Calculated properties

| crystal | space group | system | experimental value | functional | remark | result |
|---|---|---|---|---|---|---|
| InGaS2Te (010) | Imm2 | 7.5 Å slab | - | r2SCAN | - | nearest-neighbor distance averaged over all atoms 2.431 Å; height difference between the highest and lowest nuclei in the film 8.237 Å; shortest interatomic contact 2.266 Å |
| ordered InAs0.25P0.75 | Cm | - | - | PBE | doubtful: the gap is so narrow that the bands may be inverted | hole effective mass (harmonic mean over directions) 0.068 mₑ |
| In4TeSe2S | P3m1 | - | - | PBE+D3(BJ) | - | calculated largest energy gap near the Fermi level 0.278 eV; calculated HOMO-LUMO energy gap ΔEHL 0.278 eV |
| PtAg3 | Pm-3m | - | - | PBEsol | - | density of states within about 0.2 eV of the Fermi energy 0.296 states/eV per atom; mean magnitude of the group velocity on the Fermi surface 8.230 10⁵ m/s |
| RuMnO4 (010) | Cmmm | 12.8 Å slab | - | PBE | doubtful: the run may have ended in a false, metastable or unconverged electronic or spin state | density of states within about 0.2 eV of the Fermi energy 0.567 states/eV per atom; spin polarization near the Fermi level 17.43 % |
| cubic gallium phosphide (110) | - | 11.7 Å slab | ionisation energy 6.01 eV ((110) face) | PBEsol+SOC | - | ionization energy 5.36 eV |
| GaBP2 (11-20) | P3m1 | 7.0 Å slab | - | HSE06@PBE | - | calculated minimum direct band gap 1.891 eV |
| ZnP2O6 | C2/c | (001) surface, 9.5 Å film | - | HSE06@PBE | - | ionization energy 8.68 eV |
| RuNiAl6 | P-6m2 | neutral antisite nickel on the aluminum sublattice (Ni_Al) (next to 7 Al, 1 Ni and 3 Ru), supercell size: 32 atoms | - | r2SCAN | - | density of states within about 0.4 eV of the Fermi energy 0.211 states/eV per atom |
| fcc cobalt | - | - | saturation moment per atom 1.8 μB (fcc) | RPBE | - | net magnetic moment μ 1.60 μB per atom |
| AlFeP2S6 | - | free-standing 2D crystal | - | LAK | doubtful: it includes the strain energy of another functional's geometry | enthalpy of formation -0.47 eV atom⁻¹ |
| GeSi2N4 | P21/m | (010) surface, 7.5 Å film | - | PBEsol | - | E_vac − E_CBM 4.89 eV |